Computed values

With HSE, we obtain for Bi₆O₈S [R3̄, rhombohedral] (at a pressure of 2.5 GPa) a computed minimum direct band gap of 2.920 eV. Calculations on PtS₂ [P6₃mc, hexagonal] (same cell size and shape as PbS₂) with GW (G₀W₀@HSE06) yield a computed minimum direct band gap of 1.909 eV. Calculations on SrCaMoO₅ [P1, triclinic] with HSE yield a computed minimum direct band gap of 4.465 eV. Calculations on InSiS₃ [P3̄1m, trigonal] (+3% strain along [11̄00], no Poisson relaxation) with HSE06+D3 yield a computed minimum direct band gap of 2.869 eV, a strain energy of 6.961 meV/atom and a uniaxial stress σ (positive in tension) of 3.333 GPa. Calculations on GeBi₂S₂Te₂ [Pmm2, orthorhombic] (at a pressure of 0.5 GPa) with DFT-LDA (remark: doubtful: the gap is so narrow that the bands may be crossed or inverted) yield a computed minimum direct band gap of 0.058 eV. Calculations on MgHgS₂ [Cm, monoclinic] (+2% isotropic strain within the (001) plane) with HSE yield a computed minimum direct band gap of 2.041 eV, a strain energy of 4.154 meV/atom and a half-trace of the in-plane stress tensor (compression negative) of 1.371 GPa. With r2SCAN+rVV10, we obtain for Sn3Br2I4 [P-3m1] (at 2 GPa) a computed minimum direct band gap of 1.657 eV. With PBEsol+D3(BJ), we obtain for SnZnSe₂ [P3m1, trigonal] a computed minimum direct band gap of 0.350 eV. With rev-vdW-DF2, we obtain for BN [P6̄m2, hexagonal] a computed minimum direct band gap of 4.409 eV. In experiments on BN (hexagonal (layered), P63/mmc), the smallest direct gap is 6.42 eV (film, 300 K, photocurrent excitation spectroscopy). With HSE, we obtain for GaB2As3 [Imm2] a computed minimum direct band gap of 1.488 eV. With HSE06+D3(BJ), we obtain for C6H10N22O4 [P-1] (at 1.5 GPa) a computed minimum direct band gap of 3.981 eV. With DFT-LDA, we obtain for C₆H₁₁NS₅ [P1, triclinic] a computed minimum direct band gap of 1.996 eV. With HSE, we obtain for C₅RuSe₅ [C2/c, monoclinic] (at a pressure of 4 GPa) a computed minimum direct band gap of 1.441 eV and a harmonic average of the effective mass of holes over crystal directions of 0.873 m_0. Calculations on YLuCl₂Br₄ [C2, monoclinic] (-0.75% isotropic strain within the (001) plane) with r2SCAN+D3(BJ) yield a computed minimum direct band gap of 4.361 eV. Calculations on Pb₅Se₃Te₂ [C2/m, monoclinic] (at a pressure of 1.5 GPa) with MN15 yield a computed minimum direct band gap of 1.861 eV. Calculations on NaHgPS4 [I-4] with GGA-PBEsol yield a computed minimum direct band gap of 2.657 eV. Calculations on CsRbOsO₄ [I4̄, tetragonal] with r²SCAN yield a computed minimum direct band gap of 1.848 eV. With HSE06+D3, we obtain for TiZr₃SSe₇ [P3m1, trigonal] (+3.6% isotropic strain within the (0001) plane) a computed minimum direct band gap of 0.895 eV, a strain energy of 26.28 meV/atom and a half-trace of the in-plane stress tensor (compression negative) of 4.405 GPa. With HSE, we obtain for Ge₂Si₃ [Imma, orthorhombic] a computed minimum direct band gap of 0.994 eV. Calculations on Cs₆OSe₂ [P3̄m1, trigonal] (at a pressure of 0.5 GPa) with DD-r2SCANH yield a computed minimum direct band gap of 3.733 eV and a median optical transition energy of 7.633 eV. Calculations on Li₄SrCS [P6̄m2, hexagonal] with HSEsol yield a computed minimum direct band gap of 1.634 eV. With HSE, we obtain for BaSrRhH5 [Imm2] (-2.4% uniaxial strain along [100]) (remark: doubtful: the k-points may have missed a band edge, or a crossing of bands) a computed minimum direct band gap of 1.278 eV. Calculations on BaSrCa₂Bi₂O [I4mm, tetragonal] with HSE yield a computed minimum direct band gap of 1.210 eV. With GGA-PBEsol, we obtain for InBO3 [R-3c] (on the lattice of FeBO3) a computed minimum direct band gap of 5.069 eV. With HSE12, we obtain for ε-Bi₂O₃ [Pccn, orthorhombic] (-3.6% equibiaxial strain in (001), other strain components zero) a computed minimum direct band gap of 3.261 eV. Experiment gives unstrained Bi2O3 (β, tetragonal, P-421c) a band gap of 2.58 eV. Calculations on Sr₃CaO₄ [Cmmm, orthorhombic] with PBE0 yield a computed minimum direct band gap of 5.536 eV. With PBEsol0, we obtain for Mg₃Cd₂BeSe₆ [P3m1, trigonal] a computed minimum direct band gap of 2.859 eV. Calculations on PdSeBr [C2/m, monoclinic] with evGW0@r2SCAN yield a computed minimum direct band gap of 2.171 eV. Calculations on 21H-SiC with DD-r2SCANH yield a computed minimum direct band gap of 4.084 eV. In the lab, SiC (3C, F-43m) shows a smallest direct gap of 6.0 eV (298 K). With HISS, we obtain for Ba₂Al₃InO₈ [P3, trigonal] a computed minimum direct band gap of 5.545 eV. Calculations on alpha-CF₄ (+1.5% isotropic strain within the (001) plane) with HSE06+D3 yield a computed minimum direct band gap of 11.81 eV, a strain energy of -0.169 meV/atom and a half-trace of the in-plane stress tensor (compression negative) of 0.186 GPa. With HSE, we obtain for LaPtSbO₆ [P312, trigonal] (-2.4% isotropic strain within the (101̄0) plane) a computed minimum direct band gap of 4.323 eV, a strain energy of 11.10 meV/atom and a half-trace of the in-plane stress tensor (compression negative) of -5.232 GPa.